Compound	Symmetry	System	Method	Result	experiment
α-Na2S2	P-62m	-	r2SCAN+rVV10	mean atomic volume 21.8 Å^3/atom	Na2S2 (R-3m): volume = 26.23 Å³/atom (diffraction)
BaGd7Sc8O15F	Cm, no. 8	-	HSE06 hybrid DFT	computed band-gap energy 0.81 eV	-
KBaSrYTi4O12	P2/c	-	HSE06 hybrid DFT	mean atomic volume 16.0 Å^3/atom	-
PtSiS	Pca21, no. 29	-	DFT (PBEsol)	modulus of rigidity (G) 89 GPa; Young's modulus 227 GPa	-
Cu2Ga2W3MoO16	P1, no. 1	-	HSE06 hybrid DFT	bandgap calculated with spin–orbit coupling (SOC) 4.21 eV; ρ 3.51 g/cm3; decomposition energy (negative if stable) 19 meV atom⁻¹	-
Sc3Hf2TiC4	C2/m, no. 12	-	r2SCAN meta-GGA	modulus of rigidity (G) 79 GPa; Young's modulus 195 GPa	-
mercury selenide (HgSe)	Pa-3, no. 205	-	HSE06 with spin-orbit coupling	HSE06+SOC band gap 0.00 eV; E_inv (HSE06, negative for inverted bands) -0.78 eV	-
rutile tin dioxide	P42/mnm, no. 136	-	r2SCAN for the defects, against the other code's G0W0 band edges	Fermi-level limit for hole doping measured upward from the one-shot GW valence band top 1.01 eV; n-type dopability limit EC − EF (EC from one-shot GW) -2.48 eV	-
L12 yttrium trialuminide	-	-	r2SCAN meta-GGA	modulus of rigidity (G) 70 GPa; Young's modulus 165 GPa	-
Cd2SiO3F2	Cmc21, no. 36	-	HSE06 hybrid DFT	net magnetization 0.00 μ_B/atom	-
GaVI2Cl	Cmcm	-	r2SCAN+rVV10	mean atomic volume 28.6 Å^3/atom	-
AgPtO3	Cmmm, no. 65	-	r2SCAN meta-GGA	mean atomic volume 12.1 Å^3/atom	-
Ge3SiO8	Cmmm, no. 65	-	HSE06 hybrid DFT	computed smallest direct gap 4.44 eV; bandgap calculated with spin–orbit coupling (SOC) 4.44 eV	-
NaCuReCl6	P21, no. 4	-	HSE06 hybrid DFT	computed band-gap energy 2.49 eV	-
Cu2GaAlO4	P-3m1	-	r2SCAN meta-GGA	computed band-gap energy 1.70 eV	CuAl0.5Ga0.5O2 (alloy, R-3m): band gap = 2.84 eV (optical absorption)
K2Li2Zn3S5	I-4, no. 82	S-site P	r2SCAN, against HSE06's band edges	donor ionisation energy (EC − ED) 3.19 eV; acceptor level position above Ev 1.43 eV; energy separation between the deepest defect level and the nearest band edge 1.43 eV	-